HgCsBrCl2 [P21/m] by r2SCAN → density 4.287 g/cm³, mean distance to the nearest neighbour 2.687 Å, lattice constant a 7.893 Å, lattice constant b 6.200 Å, lattice constant c 7.919 Å, β of the conventional cell 104.5 °
ordered In0.5Al0.5As0.5Sb0.5 [Pmn21], (100) facet, t_film = 15.1 Å by LDA → theoretical smallest direct gap 0.829 eV
WCr3Ta4N4 [I4mm] by MACE-MPA-0 (machine-learned potential) → energy of formation -0.78 eV per atom
BaSrSnO4 [Cmcm] by r2SCAN → lattice constant a 5.811 Å, lattice constant b 12.98 Å, lattice constant c 5.815 Å
Mn2CrSi [Fm-3m] by LDA → density of states within about 0.2 eV of the Fermi level 0.864 states/eV per atom, mean Fermi velocity 2.240 10⁵ m/s
InAlS2 [C2], (100) surface, 15.0 Å film by optB88-vdW → ionization potential 4.82 eV
EuRbO2 [R-3m], neutral europium vacancy (V(Eu)), 28-atom host supercell, chemical potentials taken from the elemental phases by HSE06 (remark: doubtful: it includes the strain energy of another functional's geometry) → defect formation energy 12.29 eV
WMg2O5 [Cmcm], nitrogen-on-oxygen substitution (N(O)) (3-fold site), 1-in-30 replacement by PBEsol → net spin moment of the cell 1 μB, largest spin moment on one atom 0.528 μB
Zr6C2N3O [C2/m] by r2SCAN → bulk modulus 237 GPa
ZnSrO2 [P3121], (10-10) facet, t_film = 11.4 Å by HSE06 → theoretical smallest direct gap 3.515 eV [lab value: ZnSrO2 (Pnma): band gap 3.95 eV (nanostructure, optical absorption edge)]
Al2InNAs2 [I-4m2] by CAM-B3LYP → theoretical widest gap near the Fermi level 2.826 eV, theoretical gap between filled and empty levels 2.826 eV
orthorhombic CrBiO3, antimony-on-bismuth substitution (Sb(Bi)), 1-in-8 replacement by r2SCAN (remark: not the ground state; doubtful: the cell isn't fully relaxed) → net spin moment of the cell 24 μB, largest spin moment on one atom 2.562 μB
NaTaN2 [R-3m] by HSE06 → theoretical band gap 2.20 eV
Hf2Zn3Al3 [Pmmm], Ga substituting for Zn (next to 4 Al, 4 Hf and 4 Zn), 1 in 12 by PBEsol → substitution energy -0.33 eV
BaInSb [Pnma], (001) surface, 9.9 Å film by PBEsol (remark: doubtful) → work function 3.65 eV
Hf2VZn [P4/mmm], neutral V-on-Zn antisite, 32-atom cell by r2SCAN → density of states within about 0.4 eV of the Fermi level 0.749 states/eV per atom, spin polarisation near the Fermi level -31.52 %, net spin moment of the cell 21.65 μB, largest spin moment on one atom 2.478 μB
InCo [P6/mmm], (10-10) facet, t_film = 10.4 Å by HISS → density of states within about 0.2 eV of the Fermi level 0.237 states/eV per atom, largest spin moment on one atom 1.866 μB
Rh4YSi2 [P42/mnm], neutral yttrium vacancy (V(Y)), 28-atom host supercell, chemical potentials taken from the elemental phases by r2SCAN+SOC (remark: doubtful: it includes the strain energy of another functional's geometry) → defect formation energy 4.84 eV
LiNaTe [Pnma], (010) facet, t_film = 4.6 Å by HSE06 → theoretical band gap 2.75 eV
Bi2Ba2O2Se3 [C2/m], tin-on-bismuth substitution (Sn(Bi)), 1-in-6 replacement by r2SCAN → lattice constant a 14.03 Å, lattice constant b 4.183 Å, lattice constant c 9.976 Å, mean distance from the doped site to its nearest neighbour 2.001 Å, change in volume per atom -0.354 %
PdHf6As2 [P31m], neutral arsenic vacancy (V(As)), 27-site supercell by r2SCAN → mean outward shift of the defect site's first shell of neighbours 0.031 Å, largest shift of a host atom 0.094 Å
AgPdO2 [C2/m], (100) facet, t_film = 5.7 Å by HSE06 → ionization potential 4.76 eV
BaCu2Ga5 [Immm], Ni substituting for Cu, 1 in 8 by r2SCAN → substitution energy -0.60 eV
ordered Cd0.5Hg0.5S0.25Se0.75 [Amm2] by r2SCAN (remark: doubtful: the gap is so narrow that the bands may be inverted) → hole mass (harmonic mean over directions) 0.091 m_e